First-principles data

Within r²SCAN, ordered Hf0.5Zr0.5V5 (C2/m, #12) (under biaxial strain of -1.6% in the (001) plane) is found to have a longest Zr bond length in the first coordination shell of 3.131 Å and a strain perpendicular to the (001) plane of 2.347 %. Within r²SCAN, GeSn2 (P3m1) is found to have an average volume per atom of 31.2 Å³ per atom. Within HSE, full-Heusler TaFe2Al (Fm-3m) (+2.4% biaxial strain in the (110) plane, other dimensions held) is found to have a calculated E_g of 1.61 eV. Bi2O2Te (I4/mmm) was studied in SG4, where its DOS near E_F (about ±0.2 eV) equals 0.055 states/eV per atom. Within PET-MAD-S 1.6 (machine-learned potential), FrInS2 (C2/c) is found to have an average volume per atom of 36.3 Å³ per atom. When unstrained GaSe (P63/mmc) is measured, the volume is 24.13 Å³/atom (diffraction). Within PET-OMat-S+D3(BJ) (machine-learned potential), β-gallium selenide (P6_3/mmc, #194) (under biaxial strain of -1% in the (10-10) plane) is found to have an average volume per atom of 24.2 Å³ per atom. Within GGA-PBEsol, Zr5Ru (Cmmm) (on the lattice of Nb5Ru) (remark: without LO-TO splitting) is found to have a highest phonon wavenumber at q = 0 (without LO–TO splitting) of 260 cm-1. Within HSE, V4GeTe8 (F-43m) is found to have a calculated E_g of 0.00 eV. Within MACE-MPA-0+D3(BJ) (machine-learned potential), ordered BeCd0.5Hg0.5Se2 (I-4, #82) is found to have an average volume per atom of 22.0 Å³ per atom. alpha-silver aluminate (under biaxial strain of +1.5% in the (10-10) plane) was studied in LC-ωPBE, where its calculated minimum vertical band gap equals 9.093 eV. Within AM05, PbGeTe4 (I422) (remark: doubtful: the cell and its end members may not have kept one structure) is found to have a mixing energy relative to PbTe2 and GeTe2 in the I4/mcm structure of 31.73 meV atom⁻¹. Within LDA, AgCaRh (Imma, #74) (remark: doubtful: it includes the strain energy of another functional's geometry) is found to have an E_f of -0.31 eV atom⁻¹.